First-principles data

At the PET-OMat-S (machine-learned potential) level, CrNiF6 (space group R-3) (-1% biaxial strain in the (0001) plane) shows a volume of 12.5 Å³/atom.
At the PET-OMat-S (machine-learned potential) level, RuIrCo (space group Pmm2) shows a volume of 13.1 Å³/atom.
Measurements on Pt3Fe (Pm-3m) find a volume of 14.42 Å³/atom (diffraction). According to SCAN+rVV10, L12 Pt3Fe (space group Pm-3m) (remark: not the ground state) has a volume of 14.1 Å³/atom.
According to LDA, tetragonal Cs2Cd2SbBi (space group P4mm) has a volume of 34.4 Å³/atom.
At the PBEsol level, TiCo4Ge3 (space group I4/mmm) (+1.2% biaxial strain in the (001) plane) shows a volume of 12.0 Å³/atom.
At the PBEsol level, orthorhombic AgPt2PdO6 (space group Cmmm) shows a volume of 11.5 Å³/atom.
According to PET-OMAD-S (machine-learned potential), stannite ZnAg2GeS4 has a volume of 20.9 Å³/atom.
At the PBEsol level, trigonal ordered Ba1.5Ca0.5SnO4 (space group P-3m1) shows a volume of 17.5 Å³/atom.
At the HSE06 level, orthorhombic Zn3IrTa4 (space group Pmmm) shows a volume of 15.9 Å³/atom.
At the PBEsol level, monoclinic Ru3HfN4 (space group C2/m) shows a volume of 10.1 Å³/atom.
According to r2SCAN, orthorhombic YBa4SbO8 (space group Cmmm) has a volume of 17.1 Å³/atom.
In the lab, MnBa2TeO6 (Fm-3m) shows a volume of 13.84 Å³/atom (100 K, diffraction). At the MS2 level, cubic MnBa2TeO6 (space group Fm-3m) shows a volume of 13.8 Å³/atom.
According to r2SCAN, trigonal CaBa3Si2O9 (space group P-3m1) has a volume of 12.8 Å³/atom.
At the HSE06 level, hexagonal CuNiEu2As2 (space group P-6m2) shows a volume of 21.4 Å³/atom.
At the MS1 level, D022-type AlNi3 shows a volume of 10.9 Å³/atom.
According to PBEsol, orthorhombic Ag4Co3Sr2 (space group Fmmm) (remark: not the ground state) has a volume of 18.0 Å³/atom.